Calculated properties

optB88-vdW gives Sb2TiZn in R3m a computed energy band gap of 0.00 eV.

DFT (LDA) gives 1T-TiSe2 in P-3m1 (under -3.6% of biaxial strain in the (0001) plane) a N(E) within ~0.4 eV of EF of 0.367 states/eV per atom.

PBE+D3(BJ) gives Nb4S3Se2Te3 in Pm a volume per atom of 21.6 Å^3/atom.

DFT (PBEsol) gives Mo(W) in CNbW in P3m1 (1/9 substitution) an energy of substitution of -0.12 eV.

DFT (PBEsol) gives Ag5CuSn2 in Pm (at a (001) biaxial strain of +0.8%, indices referred to the ordered structure's axes) a lattice constant a of 5.074 Å, a b-axis length of 4.722 Å and a c lattice constant of 5.869 Å.

MACE-MPA-0 (machine-learned potential) gives a neutral O vacancy (site 2 of 4) in Ba3HfPb2O9 in P4/mmm (30-atom cell, from the pure elements) a formation energy E_f of 3.00 eV.

DFT (PBEsol) predicts that a (001)-oriented surface of CrMoSi2 in P21 (d_slab = 14.1 Å) (remark: doubtful) has a workfunction of 4.09 eV.

vdW-DF-C09 gives a (100)-oriented surface of FeB-type SiTi (d_slab = 12.9 Å) (remark: doubtful: it includes the strain energy of another functional's geometry) a surface energy γ of 2.86 J/m^2.

r2SCAN+D4 predicts that V(Al) (q = 0) (next to 8 Al and 4 Cu) in Al2Cu in Pmmm (36-site supercell) has a N(E) within ~0.4 eV of EF of 0.319 states/eV per atom.

DFT (PBE) gives the (001) surface of rutile VO2 in P42/mnm (7.1 Å film) a workfunction of 4.83 eV. Measurements on VO2 (P21/c) find a work function of 4.81 eV.

SevenNet-0 (machine-learned potential) predicts that NiPd in Pmmn has a volume per atom of 13.3 Å^3/atom.

revPBE gives a (111) surface slab of Nb (~10 Å thick, outermost Nb replaced by W) a N(E) within ~0.2 eV of EF of 1.103 states/eV per atom.

DFT (r2SCAN) predicts that V(Si) (q = 0) (site 3 of 4) in ordered Ge0.3Si0.7 in C2 (Ge-rich limit, 30-atom supercell) has a formation energy E_f of 3.73 eV.

PET-OMat-S (machine-learned potential) predicts that a (001)-oriented surface of FeSi-type RhSn (d_slab = 10.3 Å) has a surface energy γ of 0.94 J/m^2.

PBE+rVV10L gives Si(Al) (site 2 of 2) in Al2Ga6Se7Te in P3m1 (25% Si substitution) a computed energy gap between occupied and unoccupied states of 0.000 eV.

DFT (LDA) gives a sheet of InGa2Se2S in Cm (2 layers) (remark: doubtful) an E_vac − E_CBM of 4.55 eV.

DFT (r2SCAN) gives V(N) (q = 0) (site 2 of 3) in ordered Hf0.2Ti0.8N in R-3m (40-site supercell) a N(E) within ~0.4 eV of EF of 0.402 states/eV per atom.

DFT (PBE) gives AsIn4P2Sb in P-42m a frequency of the highest optical mode at Γ in the computed cell of 277.6 cm-1 and a mixing energy relative to In4Sb3As and In4AsP3 in the P-43m structure of 27.97 meV per atom.

MACE-MPA-0+D3(BJ) (machine-learned potential) gives AlInO3 in Cm a ΔHf of -2.36 eV/atom.

DFT (PBEsol) gives As(i) (q = 0) in As2In3Sb in P3m1 (24-site supercell) a computed energy gap between occupied and unoccupied states of 0.000 eV.

PET-OMat-S (machine-learned potential) gives V(S) (q = 0) (6-fold site) in BaHfS3 in I4/mcm (30-atom cell, μi = μi(pure element)) a formation energy E_f of 2.99 eV.

PBE+D3(BJ) predicts that 4H-CSi has a computed minimum direct energy gap of 3.360 eV. In experiments on CSi (cubic, F-43m), the smallest direct gap is 6.0 eV (300 K).

DFT (PBEsol) gives a (010)-oriented surface of Bi2S3Sb2Te3 in Cm (d_slab = 8.3 Å) an average nearest-neighbor distance ⟨dNN⟩ of 2.622 Å, a z_max − z_min of the slab's atomic positions of 11.54 Å and a shortest interatomic contact of 2.441 Å.

DFT (LDA) predicts that Ge2HfO8Zr in I-4m2 has a volume per atom of 11.4 Å^3/atom.

DFT (r2SCAN) gives Heusler Co2GaMn in Fm-3m a magnetic moment per atom of 1.08 μ_B/atom. When Co2GaMn (Fm-3m) is measured, the saturation moment per atom is 1.012 μB (L21 full Heusler (Cu2MnAl type), magnetometry).

DFT (PBE) predicts that a (11-20)-oriented surface of ordered Sn0.25Si0.75 in P3m1 (H-terminated 8.1 Å slab) has an E_vac − E_CBM of 3.27 eV.

rev-vdW-DF2 gives a (110) film of LiIrGa2 (about 8 Å thick) a N(E) within ~0.2 eV of EF of 0.404 states/eV per atom.

DFT (PBE) predicts that IrMn in P4/mmm (remark: doubtful) has a magnetic moment per atom of 0.54 μ_B/atom.

DFT (PBEsol) predicts that KRb5F6 in C2/m (remark: doubtful) has a hole eff. mass (directional harmonic avg.) of 2.777 m_0.

SCAN predicts that Ge(B) in AlBSb2 in P-4m2 (1/8 substitution) (remark: doubtful) has a net magnetic moment of the simulation cell (spin only) of 0.426 Bohr magnetons and a maximum local spin moment of 0.039 Bohr magnetons.

hybrid DFT (HSE06) gives LiNaNb2O6 in R3 a computed energy band gap of 4.59 eV.

PBE+D3(BJ) predicts that a sheet of LaZrBr2 in R3m (2 layers) has an average nearest-neighbor distance ⟨dNN⟩ of 2.915 Å, a z_max − z_min of the atomic positions of 16.51 Å and an average spacing between neighboring layers of 9.809 Å.